Crystal & Space group & Theory & Volume [Å³/atom] & experiment \\
\hline
SrNi4P12 & Im-3 & r²SCAN & 14.6 & - \\
PbPt2GaAl3O11 & P63mc & r²SCAN & 10.5 & - \\
BiAlSe$_2$ & I4/mcm, tetragonal & r²SCAN & 27.4 & - \\
DyPaNi2B8 & I4/mmm & r²SCAN & 10.0 & - \\
Cs$_2$BiVO$_6$ & P2$_1$/m, monoclinic & r²SCAN & 21.7 & - \\
Pb$_3$CdTe$_4$ & Pm-3m, cubic & r²SCAN+rVV10 & 32.7 & - \\
BaBi$_3$O$_4$SeI & Pmn2$_1$, orthorhombic & r²SCAN & 22.9 & - \\
zinc germanium diarsenide (ZnGeAs$_2$) & Pmc2$_1$, orthorhombic & r²SCAN+rVV10 & 22.3 & ZnGeAs2 (I-42d): volume 22.40 Å³/atom (diffraction) \\